Crystal & Space group & System & Functional & Remark & Result & lab value \\
\hline
ZnGeS2 & P4/nmm & at 2 GPa & DFT-LDA & - & mean density of states in a window of roughly ±0.2 eV centred on E_F 0.250 states/eV per atom & - \\
Pt2Bi2Te5 & P-3m1 & - & rev-vdW-DF2 & - & mean density of states in a window of roughly ±0.2 eV centred on E_F 0.521 states/eV per atom & - \\
Fe4Co3Pt & Cmmm & uniaxial strain ∥ [010]: +2% & DFT (PBE) & - & mean density of states in a window of roughly ±0.2 eV centred on E_F 0.997 states/eV per atom; spin polarization P close to the Fermi level -69.45 %; largest on-site spin moment 2.811 μB; E_strained − E_unstrained 0.957 meV/atom; σ_uniaxial (tensile > 0) 1.031 GPa & - \\
GaSnB2 & R-3m & pressurized to 7.5 GPa & DFT-LDA & - & mean density of states in a window of roughly ±0.2 eV centred on E_F 0.351 states/eV per atom; avg. Fermi velocity v_F 12.21 10⁵ m/s & - \\
awaruite (Ni3Fe) & - & - & AM05 & - & mean density of states in a window of roughly ±0.2 eV centred on E_F 0.760 states/eV per atom; spin polarization P close to the Fermi level -57.42 %; largest on-site spin moment 2.793 μB & ordered moment = 2.75 μB (for Fe, neutron diffraction) \\
Hf2NiCu & Amm2 & biaxially strained by +1.6% in the (010) plane & LDA (VWN) & doubtful: the average over energy may be far from the value at the Fermi level itself, and can even change the other way & mean density of states in a window of roughly ±0.2 eV centred on E_F 0.996 states/eV per atom & - \\
In & Fm-3m & - & DFT (PBE) & - & mean density of states in a window of roughly ±0.2 eV centred on E_F 0.450 states/eV per atom; avg. Fermi velocity v_F 14.72 10⁵ m/s; stiffness matrix element C11 33.41 GPa; stiffness matrix element C12 33.24 GPa; stiffness matrix element C44 7.65 GPa & - \\
BaSrIrO4 & I4mm & biaxially strained by +1.2% in the (001) plane & DFT-LDA & - & mean density of states in a window of roughly ±0.2 eV centred on E_F 0.549 states/eV per atom & - \\
Hf2CoRu3Si4 & C222 & - & DFT (PBEsol) & - & mean density of states in a window of roughly ±0.2 eV centred on E_F 0.459 states/eV per atom & - \\
Ga & I-43d & -1.6% uniaxial strain along [111] & DFT (PBEsol) & - & mean density of states in a window of roughly ±0.2 eV centred on E_F 0.393 states/eV per atom; E_strained − E_unstrained 0.070 meV/atom; σ_uniaxial (tensile > 0) -0.184 GPa & - \\
BaLaTi2O6 & Fm-3m & - & DFT-LDA & - & mean density of states in a window of roughly ±0.2 eV centred on E_F 0.244 states/eV per atom & - \\
PbVN2 & R-3m & - & LAK & doubtful & mean density of states in a window of roughly ±0.2 eV centred on E_F 0.286 states/eV per atom & - \\
C54 TiGe2 & - & biaxially strained by -1.5% in the (001) plane & revTPSS & - & mean density of states in a window of roughly ±0.2 eV centred on E_F 0.366 states/eV per atom & - \\
RhCu & Cmmm & pressurized to 12 GPa & r2SCAN meta-GGA & - & mean density of states in a window of roughly ±0.2 eV centred on E_F 1.139 states/eV per atom; avg. Fermi velocity v_F 3.824 10⁵ m/s & - \\
TiNbGe2 & Cmmm & biaxially strained by -1.5% in the (001) plane, cell otherwise fixed & r2SCAN meta-GGA & - & mean density of states in a window of roughly ±0.2 eV centred on E_F 0.462 states/eV per atom; avg. Fermi velocity v_F 4.498 10⁵ m/s; E_strained − E_unstrained 7.304 meV/atom; average of the two in-plane principal stresses (tension taken as positive) -4.707 GPa & - \\
NbMoN2 & P-3m1 & -4.5% uniaxial strain along [0001], other dimensions held & r2SCAN meta-GGA & - & mean density of states in a window of roughly ±0.2 eV centred on E_F 0.367 states/eV per atom; avg. Fermi velocity v_F 6.300 10⁵ m/s; σ_uniaxial (tensile > 0) -40.59 GPa & - \\
FePt & Pm-3m & - & PW91 & not the ground state & mean density of states in a window of roughly ±0.2 eV centred on E_F 1.286 states/eV per atom; avg. Fermi velocity v_F 3.300 10⁵ m/s; spin polarization P close to the Fermi level -80.04 %; largest on-site spin moment 2.960 μB & FePt (CuAuI type, P4/mmm): ordered moment = 2.8 μB (for Fe, 300 K, ordered, moment parallel to c, neutron diffraction) \\
PbSrRu2O6 & Imm2 & same cell size and shape as BaSrRu2O6 & PW91 & - & mean density of states in a window of roughly ±0.2 eV centred on E_F 0.470 states/eV per atom; spin polarization P close to the Fermi level -33.32 %; largest on-site spin moment 1.226 μB & - \\
Ba2AsNbO6 & P4/mmm & - & SCAN & - & mean density of states in a window of roughly ±0.2 eV centred on E_F 0.060 states/eV per atom & - \\
ReWS2Se2 & P3m1 & pressurized to 1.5 GPa & rVV10 & - & mean density of states in a window of roughly ±0.2 eV centred on E_F 0.453 states/eV per atom & - \\
TiTaC2 & P4/mmm & - & WC & - & mean density of states in a window of roughly ±0.2 eV centred on E_F 0.297 states/eV per atom; avg. Fermi velocity v_F 6.850 10⁵ m/s & - \\
Ti3PtPd2Ge3 & Amm2 & - & DFT (PBE) & - & mean density of states in a window of roughly ±0.2 eV centred on E_F 0.529 states/eV per atom & - \\
AuO2 & Cmcm & - & r2SCAN+rVV10 & - & mean density of states in a window of roughly ±0.2 eV centred on E_F 0.749 states/eV per atom & - \\
CaZn2Cu3 & Cmmm & +1.5% uniaxial strain along [100] & revPBE & doubtful: the k-mesh, or the interpolation on it, may be too coarse & mean density of states in a window of roughly ±0.2 eV centred on E_F 0.450 states/eV per atom & - \\
fcc Al & - & - & RPBE & - & mean density of states in a window of roughly ±0.2 eV centred on E_F 0.399 states/eV per atom; avg. Fermi velocity v_F 15.03 10⁵ m/s; isotropic shear modulus μ (Hill approximation) 30.61 GPa; VRH Young's modulus 81.02 GPa; stiffness matrix element C11 111.2 GPa; stiffness matrix element C12 59.12 GPa & shear modulus = 26 GPa (bulk), Young's modulus = 70 GPa (fcc), C11 = 108 GPa (fcc), C12 = 61.9 GPa \\
NiAs-type ScTe & P6_3/mmc & biaxially strained by +3% in the (0001) plane, cell otherwise fixed & DFT (PBEsol) & - & mean density of states in a window of roughly ±0.2 eV centred on E_F 0.806 states/eV per atom; E_strained − E_unstrained 17.81 meV/atom; average of the two in-plane principal stresses (tension taken as positive) 3.577 GPa & - \\
Ge4Si3C & Pm & - & DFT (PBE) & - & mean density of states in a window of roughly ±0.2 eV centred on E_F 0.144 states/eV per atom & - \\
Si4GeSn3 & P2 & +2% uniaxial strain along [010] & r2SCAN meta-GGA & - & mean density of states in a window of roughly ±0.2 eV centred on E_F 0.018 states/eV per atom; E_strained − E_unstrained 2.721 meV/atom; σ_uniaxial (tensile > 0) 1.780 GPa & - \\
SrAl2Si2 & P-3m1 & - & SCAN & - & mean density of states in a window of roughly ±0.2 eV centred on E_F 0.090 states/eV per atom & - \\
TiZrN2 & P-6m2 & - & DFT (PBEsol) & - & mean density of states in a window of roughly ±0.2 eV centred on E_F 0.276 states/eV per atom; avg. Fermi velocity v_F 5.034 10⁵ m/s & - \\
Li2Cd2NP & R3m & - & DFT (PBEsol) & - & mean density of states in a window of roughly ±0.2 eV centred on E_F 0.056 states/eV per atom & - \\
Pb2Ge2Se3Te3 & Cm & - & DFT-LDA & - & mean density of states in a window of roughly ±0.2 eV centred on E_F 0.504 states/eV per atom & - \\